Formula & Space group & Case & Theory & Result & lab value \\
\hline
Zr7P4O8 & P-1 & +1.5% uniaxial strain along [010], other dimensions held & r2SCAN meta-GGA & mean distance to the nearest neighbour 2.206 Å; shortest distance from P to its first shell of neighbours 2.553 Å; longest distance from P to its first shell of neighbours 2.753 Å & - \\
CaPtZnGa & R3m & keeping the SrPtZnGa lattice & DFT (PBEsol) & mean distance to the nearest neighbour 2.692 Å; mean distance from the Ca site to its 11 nearest neighbours 3.321 Å & - \\
CaYGaO₄ & I4mm & keeping the CaYAlO₄ lattice & DFT (PBE) & mean distance to the nearest neighbour 2.002 Å; mean distance from the Ga site to its 6 nearest neighbours 1.925 Å & - \\
WZ GaAs & - & - & DFT-LDA & mean distance to the nearest neighbour 2.423 Å; lattice constant a 3.948 Å; lattice constant c 6.509 Å; mean distance from the Ga site to its 4 nearest neighbours 2.426 Å & a = 3.989, c = 6.564 Å (powder) \\
MoSi2-type Hf2Cu & I4/mmm & on the lattice of Hf2Pd & DFT (PBE) & mean distance to the nearest neighbour 2.879 Å; mean distance from the Cu site to its 8 nearest neighbours 2.879 Å & - \\
VReSTe₃ & P3m1 & keeping the WReSTe₃ lattice & PBE+D3(BJ) & mean distance to the nearest neighbour 2.587 Å; mean distance from the V site to its 6 nearest neighbours 2.517 Å & - \\
MgCd₃Sn₂O₆ & P3m1 & keeping the MgCd₃Zn₂O₆ lattice & DFT (PBEsol) & mean distance to the nearest neighbour 2.064 Å; mean distance from the Sn site to its 4 nearest neighbours 2.193 Å & - \\
h-BN & P6₃/mmc & ε_biax = +2.4% in the (0001) plane, all other strains zero & rev-vdW-DF2 & mean distance to the nearest neighbour 1.484 Å; shortest distance from N to its first shell of neighbours 1.484 Å; longest distance from N to its first shell of neighbours 1.484 Å & - \\